Computed values

HSE06+D3 run on monoclinic SiSe₂ in C2/c, monoclinic finished: calculated band-gap energy = 2.9 eV [lab value: SiSe2 (phase not stated): band gap 2.4 eV]
AM05 run on hexagonal Rb₂Ag₂SeTe in P6̄m2, hexagonal, on the lattice of K2Ag2SeTe (remark: doubtful: the gap is so narrow that the bands may be crossed or inverted) finished: calculated band-gap energy = 0.0 eV
r²SCAN+D3(BJ) run on tetragonal KNaCdSe₂ in I4̄m2, tetragonal finished: electron band mass = 0.20 m0
r2SCAN meta-GGA run on trigonal Ca₃Mg₂Cu₂P₄ in P3̄m1, trigonal (remark: without LO-TO splitting) finished: maximum zone-center phonon frequency (no LO-TO splitting) = 365 1/cm
r²SCAN+D3(BJ) run on hexagonal CaCdAsH in P6₃mc, hexagonal finished: lowest optical phonon frequency at Γ (imaginary shown as negative) = 62.05 1/cm, ε∞ (isotropic average) = 8.170, direction-averaged n(0) = 2.858
r2SCAN meta-GGA run on tetragonal Ba₂HfZrO₆ in P4/mmm, tetragonal, -2.4% biaxial strain in the (001) plane, other dimensions held finished: total energy per atom referenced to zero strain = 24.87 meV per atom, average of the two in-plane principal stresses (tension taken as positive) = -11.78 GPa
revM06 run on trigonal LaYO₃ in P3̄m1, trigonal, at 2.5 GPa finished: calculated band-gap energy = 7.3 eV
MVS run on MgAg2SnS4 in P-42m finished: harmonic average of the effective mass of holes over crystal directions = 0.628 m0
DFT-LDA run on monoclinic NaLi₂TaO₄ in C2/m, monoclinic finished: formation energy = -2.7 eV per atom
HSE06 hybrid DFT run on orthorhombic V₃TiC₄ in Cmmm, orthorhombic finished: DOS near EF (about ±0.2 eV) = 0.403 states/eV per atom
rVV10 run on TeP2O6F2 in P-3 finished: calculated Eg^dir = 3.634 eV
r2SCAN meta-GGA run on HgO in R3m finished: atomic volume = 18 Å^3/atom [lab value: HgO (Imm2): volume 16.13 Å³/atom (diffraction)]
DFT (PBEsol) run on tetragonal CsKRb₂Mg₄Bi₄ in I4mm, tetragonal finished: electron band mass = 0.06 m0
vdW-DF3-opt2 run on triclinic CuAgAl₂C₂O₂Cl₈ in P1, triclinic, +1.5% uniaxial strain along [010], other dimensions held finished: calculated band-gap energy = 3.6 eV
rev-vdW-DF2 run on trigonal BaTiNb₂O₈ in P3̄m1, trigonal, -1.5% uniaxial strain along [11-20] finished: atomic volume = 17 Å^3/atom
r2SCAN meta-GGA run on hexagonal IrO₃ in P6₃22, hexagonal finished: DOS near EF (about ±0.2 eV) = 0.628 states/eV per atom
SOGGA run on Li2GeMoN4 in I-4 (remark: doubtful) finished: harmonic average of the effective mass of holes over crystal directions = 1.263 m0
PET-OMAD-S (machine-learned potential) run on trigonal CaMg₂Bi₂ in P3̄m1, trigonal, -1.5% biaxial strain in the (0001) plane finished: total energy per atom referenced to zero strain = 3.439 meV per atom, average of the two in-plane principal stresses (tension taken as positive) = -1.318 GPa
vdW-DF-cx run on orthorhombic K₃AlP₂ in Ibam, orthorhombic, +0.8% biaxial strain in the (001) plane finished: total energy per atom referenced to zero strain = 0.540 meV per atom, average of the two in-plane principal stresses (tension taken as positive) = 0.373 GPa
r2SCAN meta-GGA run on monoclinic Ni₄Au in C2/m, monoclinic finished: atomic volume = 12 Å^3/atom
HSE06 hybrid DFT run on monoclinic Ge₂BiInTe₅ in Cm, monoclinic finished: atomic volume = 33 Å^3/atom
TASK run on MgPb2S3 in P3m1 finished: calculated Eg^dir = 2.489 eV
MACE-MPA-0 (machine-learned potential) run on tetragonal YScSi in I4/mmm, tetragonal finished: lowest optical phonon frequency at Γ (imaginary shown as negative) = 106.1 1/cm
HSE06 hybrid DFT run on tetragonal SrMg₂Sn₂ in I4/mmm, tetragonal, -1.2% uniaxial strain along [110] finished: atomic volume = 28 Å^3/atom
vdW-DF3-opt2 run on trigonal Hf₂SnS₃Te₃ in P3m1, trigonal finished: DOS near EF (about ±0.2 eV) = 0.316 states/eV per atom
DFT-LDA run on Ti6InSn in P-6m2 finished: atomic volume = 17 Å^3/atom
DFT (PBEsol) run on cubic ZrFeRhGa in F4̄3m, cubic finished: bulk modulus B0 = 198 GPa
HSE06 hybrid DFT run on cubic perovskite CaFeO₃ finished: calculated band-gap energy = 0.0 eV
DFT (PBEsol) run on rhombohedral VInO₃ in R3̄, rhombohedral finished: atomic volume = 11 Å^3/atom
r2SCAN meta-GGA run on orthorhombic GaAl₂N₃ in Imm2, orthorhombic, +2% biaxial strain in the (001) plane, other dimensions held finished: total energy per atom referenced to zero strain = 11.50 meV per atom, average of the two in-plane principal stresses (tension taken as positive) = 8.507 GPa
SCAN run on La3As2Bi in P-3m1 finished: DOS near EF (about ±0.2 eV) = 0.139 states/eV per atom
rev-vdW-DF2 run on orthorhombic Y₂NiZn in Amm2, orthorhombic finished: formation energy = -0.4 eV per atom